Computed values

InGa₃P₂Bi₂ [Amm2] | r2SCAN meta-GGA (remark: without LO-TO splitting) | highest zone-center phonon: 312 cm⁻¹
Pb₅SrTe₆ [C2/m] | r2SCAN+rVV10 | volume: 34.8 Å³ per atom
AlNi₂Sc [P6₃/mmc] | HSE06 hybrid DFT | density of states within about 0.2 eV of the Fermi level: 0.567 states/eV per atom
CoFeMn₂As₈ [C2/m] | r2SCAN meta-GGA (remark: doubtful: it relaxed to a cell whose proportions differ from the given one's by over 8%) | density of states within about 0.4 eV of the Fermi level: 0.316 states/eV per atom | spin polarisation near the Fermi level: -33.90 % | highest zone-centre vibration of the computed cell: 298.9 cm⁻¹ | largest spin moment on one atom: 2.934 μB
GaZr₂N [Cm] | HSE06 hybrid DFT | volume: 16.0 Å³ per atom
IrCa₂B [R3m] | r2SCAN meta-GGA | phonon-limited resistivity at 300 K: 17.0 μΩ cm
Sn₄Ni₂Pd [R3̄m] | MACE-MPA-0 (machine-learned potential) | bulk modulus: 88 GPa
CoAuP [F4̄3m] | DFT (PBEsol) | lowest optical phonon at the zone centre (negative if imaginary): 169.3 cm⁻¹
2H β-GaSe | GW (G0W0@HSE06) | theoretical smallest direct gap: 2.428 eV; vs experiment: smallest direct gap 1.97 eV (powder, diffuse reflectance)
ZnBe₃S₃Se [P3m1] | MACE-MPA-0 (machine-learned potential) | lowest optical phonon at the zone centre (negative if imaginary): 76.01 cm⁻¹
CoNiSi2 [Pmn21] | r2SCAN meta-GGA | volume: 11.7 Å³ per atom
Hf₂Ge [I4/mcm], under biaxial strain of -3% in the (001) plane, other dimensions fixed | PET-OMat-S (machine-learned potential) (remark: without LO-TO splitting) | highest zone-center phonon: 265 cm⁻¹
Ag₂SrBaAs₂ [P3̄m1] | r2SCAN meta-GGA (remark: doubtful: the gap is so narrow that the bands may be inverted) | electron effective mass: 0.03 electron masses
MgZnY4Sc2N2 [I4/mmm] | HSE06 hybrid DFT | bulk modulus: 88 GPa
La₃SbBiAs [C2/c], external pressure of 1 GPa | GAM | density of states within about 0.4 eV of the Fermi level: 0.350 states/eV per atom
HfS₃ [P2₁/m], sheared by +5.4% between the [100] and [010] axes | DFT-LDA (remark: without LO-TO splitting) | highest zone-center phonon: 489 cm⁻¹; vs experiment: unstrained HfS3 (P21/m): highest zone-centre phonon 524 cm⁻¹ (298 K, Ag mode, Raman)
RuFeB₂ [Imm2] | HISS | volume: 9.3 Å³ per atom
Hg₂STe [P3m1] | PBEsol0+SOC | theoretical smallest direct gap: 0.549 eV
CaSrO₄ [C2] | PET-MAD-S 1.6 (machine-learned potential) | shear modulus (Hill average): 39.03 GPa | Young's modulus (Hill average): 101.5 GPa | Poisson's ratio (Hill average): 0.300 | longitudinal speed of sound in a polycrystal: 5.974 km/s | transverse speed of sound in a polycrystal: 3.195 km/s | elastic Debye temperature: 442.1 K
Ni₅Pd [P6̄m2] | PBEsol+DMFT | largest lasting moment of a d shell in the paramagnet: 0.468 μB | largest instantaneous moment of a d shell: 1.050 μB | mass enhancement of the quasiparticles: 2.547
HgCdZn₂S₃Se [Pm], -1.2% (001) biaxial strain | r2SCAN meta-GGA (remark: without LO-TO splitting) | highest zone-center phonon: 320 cm⁻¹
CdNaCsTe₂ [I4̄m2] | SCAN+rVV10 | volume: 35.6 Å³ per atom
CdRbP [P6₃/mmc] | PET-OMat-S (machine-learned potential) | lowest optical phonon at the zone centre (negative if imaginary): 41.35 cm⁻¹
Co₄RhIr₅ [Amm2] | HSE06 hybrid DFT (remark: doubtful: the cell isn't fully relaxed) | theoretical band gap: 0.00 eV
Sn₄PdCo₂ [R3̄m] | r2SCAN+SOC | volume: 18.8 Å³ per atom
Ti2PtNiGe2 [P-4m2] | N12-SX | theoretical smallest direct gap: 1.065 eV
Al₃InP₃As [Pmm2] | DFT (PBEsol) (remark: without LO-TO splitting) | highest zone-center phonon: 438 cm⁻¹
VTi₃C₂N₂ [R3̄m] | HISS | density of states within about 0.2 eV of the Fermi level: 0.257 states/eV per atom
NaAlSiSe4 [I-4] | r2SCAN+D3(BJ)+SOC | electron effective mass: 0.65 electron masses
WOCl4 [P-1] | DD-r2SCANH | theoretical band gap: 4.19 eV
ZrAl2Si2 [P-3m1] | RPA@r2SCAN | formation energy: -0.23 eV per atom
AgInTe2 [I-42d] | DFT-LDA | formation energy: -0.21 eV per atom; vs experiment: formation enthalpy -115 kJ/mol (at 298 K, by electromotive force measurements)